Task: estimate the PET-OMAD-S (machine-learned potential) result for Ga4P3Bi (I-42m).
Answer: C44 49.36 GPa, isotropic Poisson ratio (VRH) 0.265, speed of sound (longitudinal, polycrystalline) 4.654 km s⁻¹, polycrystalline transverse sound velocity 2.633 km s⁻¹ and θD from elastic constants 309.3 K

Task: estimate the r²SCAN+rVV10 result for CuAgC4N6 (Amm2).
Answer: cell volume per atom 12.9 Å^3/atom

Q: What does r²SCAN+D4 give for C6Al2Cl10N2S4 (P-1) (under uniaxial strain of +1% in the [001] direction)?
A: The cell volume per atom is 22.0 Å^3/atom.
In the lab, unstrained C6Al2Cl10N2S4 (P-1) shows a volume of 22.63 Å³/atom (293 K, diffraction).

Q: What does LDA give for CF4 phase II?
A: The cell volume per atom is 11.3 Å^3/atom.
In experiments on CF4 (C2/c), the volume is 13.28 Å³/atom (diffraction).

Q: What does PBEsol give for SnSiO4 (Cc)?
A: The cell volume per atom is 16.6 Å^3/atom.

Task: estimate the r²SCAN result for NpCu4Al8 (I4/mmm) ((001)-plane biaxial strain: +3%).
Answer: D(E) averaged from about 0.4 eV below to about 0.4 eV above EF 0.436 states/eV per atom, spin polarization near the Fermi level 39.12 %, energy relative to the unstrained structure 20.79 meV per atom and mean in-plane stress (negative in compression) 6.871 GPa

Task: estimate the r²SCAN+SOC result for ScHfAu4Si2 (Amm2) (-2.4% biaxial strain in (001), no Poisson relaxation).
Answer: D(E) averaged from about 0.2 eV below to about 0.2 eV above EF 0.248 states/eV per atom

Task: estimate the r²SCAN+rVV10 result for orthorhombic GeSe ((001)-plane biaxial strain: -3%).
Answer: lattice constant a 10.68 angstrom, b-axis length 3.691 angstrom, lattice parameter c 4.710 angstrom, ρ 5.425 g/cc, mean nearest-neighbour distance 2.534 angstrom and shortest Se–neighbor distance in the first coordination shell 2.534 angstrom
In experiments on GeSe (Pnma), a = 10.842, b = 3.839, c = 4.395 Å (295 K, powder XRD, on the paper's own axes). In experiments on unstrained GeSe (Pnma), the density is 5.6 g/cm³.

Task: estimate the PBEsol result for Y3Co2Zn4 (P-6).
Answer: cell volume per atom 17.6 Å^3/atom

Q: What does SG4 give for La4Zn2In (R-3m)?
A: The cell volume per atom is 28.2 Å^3/atom.

Task: estimate the LDA result for Mn3FePt4 (P4/mmm) (remark: not the ground state; doubtful: the cell isn't fully relaxed).
Answer: magnetic moment 1.11 μ_B/atom

Task: estimate the HSEsol result for Al (Im-3m) (under 2.5 GPa pressure).
Answer: computed E_gap 0.00 eV
As measured, Al (Fm-3m) at ambient pressure has a band gap of 0 eV (a metal, no gap).

Q: What does EAM (force field) give for Ag2Cu4Al (R3m)?
A: The lowest optical phonon frequency at Γ (imaginary shown as negative) is 37.35 cm-1.

Task: estimate the PBEsol result for In2AlSbAs2 (P-3m1).
Answer: D(E) averaged from about 0.2 eV below to about 0.2 eV above EF 0.452 states/eV per atom

Task: estimate the r²SCAN result for RbLiH2Br2Cl2 (C2) (ordered C2 structure with 22% unlike-atom pairs).
Answer: relative energy taking the C2 atomic ordering with 67% unlike-species pairs as zero 8.770 meV per atom

Q: What does PBEsol give for Hf3AlAs (Cmcm)?
A: The θD from elastic constants is 255.5 K.

Task: estimate the GFN1-xTB (tight binding) result for Pd7Cd (Fm-3m).
Answer: bulk modulus B 124 GPa

Task: estimate the OFR2 result for CrRh2Ni9 (P4/mmm).
Answer: magnetic moment 0.67 μ_B/atom

Task: estimate the evGW0@r²SCAN result for Ba3CaHf2Se8 (P-3m1).
Answer: computed minimum direct band gap 3.264 eV

Task: estimate the r²SCAN result for NdAlSi2 (P-3m1).
Answer: E_form -0.54 eV/atom

Q: What does HSE06 give for LaCrCl2F4 (I4/mmm) (spins alternating (001) planes)?
A: The computed E_gap is 4.25 eV.

Q: What does PBEsol give for LuGe (Cmcm)?
A: The polycrystalline transverse sound velocity is 2.424 km s⁻¹ and the θD from elastic constants is 292.7 K.

Q: What does MS-PBEl give for Ag4Pb (C2/m)?
A: The E_form is 0.06 eV/atom.

Q: What does PBEsol give for PbSiOSe2 (P212121)?
A: The Hill-averaged shear modulus GH is 14.57 GPa, the VRH Young's modulus is 38.19 GPa, the isotropic Poisson ratio (VRH) is 0.311, the speed of sound (longitudinal, polycrystalline) is 3.087 km s⁻¹ and the polycrystalline transverse sound velocity is 1.617 km s⁻¹.